{"compound": "AsSb₂Se₄", "space_group": "R3̄m, #166", "method": "LDA", "remark": "doubtful: it includes the strain energy of another functional's geometry", "formation energy per atom [eV atom⁻¹]": -0.16}
{"compound": "CdHg₃ZnTe₅", "space_group": "R3m, #160", "method": "MACE-MPA-0+D3(BJ) (machine-learned potential)", "formation energy per atom [eV atom⁻¹]": -0.19}
{"compound": "Ta₃Nb₂VAs₃P₃", "space_group": "C2, #5", "method": "LDA", "remark": "doubtful: it includes the strain energy of another functional's geometry", "formation energy per atom [eV atom⁻¹]": -0.81}
{"compound": "SrAgAs", "space_group": "P6̄m2, #187", "method": "PBEsol", "formation energy per atom [eV atom⁻¹]": -0.76}
{"compound": "Mo₆C₅", "space_group": "C2/m, #12", "method": "HSE06", "formation energy per atom [eV atom⁻¹]": 0.05}
{"compound": "silver bismuth telluride", "space_group": "R3m, #160", "method": "PBEsol", "formation energy per atom [eV atom⁻¹]": 0.05}
{"compound": "Mo₂Ru", "space_group": "P3̄m1, #164", "method": "MACE-MPA-0 (machine-learned potential)", "formation energy per atom [eV atom⁻¹]": 0.17}
{"compound": "TaNbO", "space_group": "P4mm, #99", "method": "MACE-MPA-0 (machine-learned potential)", "remark": "doubtful: it includes the strain energy of another functional's geometry", "formation energy per atom [eV atom⁻¹]": -1.15}
{"compound": "AlSnO₃", "space_group": "P3̄1m, #162", "method": "r²SCAN", "formation energy per atom [eV atom⁻¹]": -2.42}
{"compound": "Hf₄Zn₂Sn₅", "space_group": "P2/m, #10", "method": "r2SCAN-L", "remark": "doubtful: it includes the strain energy of another functional's geometry", "formation energy per atom [eV atom⁻¹]": -0.12}
{"compound": "Sn₂Zn₃Te₂O₃", "space_group": "P1, #1", "method": "LDA", "remark": "doubtful: it includes the strain energy of another functional's geometry", "formation energy per atom [eV atom⁻¹]": -0.91}
{"compound": "scandium monosilicide", "space_group": "Pnma, #62", "method": "r²SCAN", "formation energy per atom [eV atom⁻¹]": -0.88}
{"compound": "PtZn₂Ge", "space_group": "P6₃/mmc, #194", "method": "rMS-RPBEl", "remark": "doubtful: it includes the strain energy of another functional's geometry", "formation energy per atom [eV atom⁻¹]": -0.30}
{"compound": "In₃AlGa₂P₃Sb₃", "space_group": "P31c, #159", "method": "r²SCAN", "formation energy per atom [eV atom⁻¹]": -0.30}
{"compound": "CdNbF6", "space_group": "Fm-3m", "method": "PET-MAD-S 1.6 (machine-learned potential)", "formation energy per atom [eV atom⁻¹]": -2.90}
{"compound": "α-tetrathiafulvalene (C₆H₄S₄)", "method": "r2SCAN+rVV10", "formation energy per atom [eV atom⁻¹]": 0.13, "experiment": "formation enthalpy 290.8 kJ/mol (from the enthalpy of combustion)"}
{"compound": "Ga5NP4", "space_group": "Imm2", "method": "LDA", "remark": "doubtful: it includes the strain energy of another functional's geometry", "formation energy per atom [eV atom⁻¹]": -0.41}
{"compound": "ReFe₂Al", "space_group": "F4̄3m, #216", "method": "PBEsol", "formation energy per atom [eV atom⁻¹]": -0.03}
{"compound": "MgAl2Se4", "space_group": "Ima2", "system": "C2 order", "method": "PET-OMat-S (machine-learned potential)", "formation energy per atom [eV atom⁻¹]": -0.94}
{"compound": "Li2CaPbCl6", "space_group": "R3", "method": "WC", "remark": "doubtful: it includes the strain energy of another functional's geometry", "formation energy per atom [eV atom⁻¹]": -1.82}
{"compound": "BaHfTa₂O₈", "space_group": "P3̄m1, #164", "method": "optPBE-vdW", "formation energy per atom [eV atom⁻¹]": -3.25}
{"compound": "Li₂CdGeS₄", "space_group": "I4̄2m, #121", "method": "AM05", "formation energy per atom [eV atom⁻¹]": -0.80}
{"compound": "Zr2Mo2C3N", "space_group": "R-3m", "method": "SevenNet-l3i5 (machine-learned potential)", "formation energy per atom [eV atom⁻¹]": -0.42}
{"compound": "NbV₄Rh₅", "space_group": "P4/mmm, #123", "method": "MACE-MPA-0 (machine-learned potential)", "formation energy per atom [eV atom⁻¹]": -0.38}
{"compound": "K₃ErV₂O₈", "space_group": "P3̄m1, #164", "method": "mBEEF", "remark": "doubtful: it includes the strain energy of another functional's geometry", "formation energy per atom [eV atom⁻¹]": -2.83}
{"compound": "Cr2TaHfC4", "space_group": "P2/m", "method": "PBEsol", "remark": "not the ground state", "formation energy per atom [eV atom⁻¹]": -0.31}
{"compound": "Fe₃Co₂PtNi₆", "space_group": "Pm, #6", "method": "SCAN", "remark": "doubtful: it includes the strain energy of another functional's geometry", "formation energy per atom [eV atom⁻¹]": -0.13}
{"compound": "BaCuGe₂", "space_group": "R3̄m, #166", "method": "r²SCAN", "formation energy per atom [eV atom⁻¹]": -0.37}
{"compound": "ordered MnAl₀.₅Ga₀.₅", "space_group": "P4/mmm, #123", "method": "LDA", "formation energy per atom [eV atom⁻¹]": -0.11}
{"compound": "CaMg₂Ir", "space_group": "Cmcm, #63", "method": "r²SCAN", "formation energy per atom [eV atom⁻¹]": -0.39}
{"compound": "WIn₂OF₅", "space_group": "I4mm, #107", "method": "PBEsol", "formation energy per atom [eV atom⁻¹]": -2.00}
{"compound": "BaAgAsO4", "space_group": "P-42c", "method": "r²SCAN", "formation energy per atom [eV atom⁻¹]": -1.69}